Calculated properties

CuSe [#186], compare: structure by LDA → LDA equilibrium volume 18.93 A^3/atom, LDA-calculated formation enthalpy ΔHf at 0 K -0.089 eV atom⁻¹; vs observed: CuSe (P63/mmc): volume = 19.31 Å³/atom (diffraction), formation enthalpy = -39.5 kJ/mol (298 K)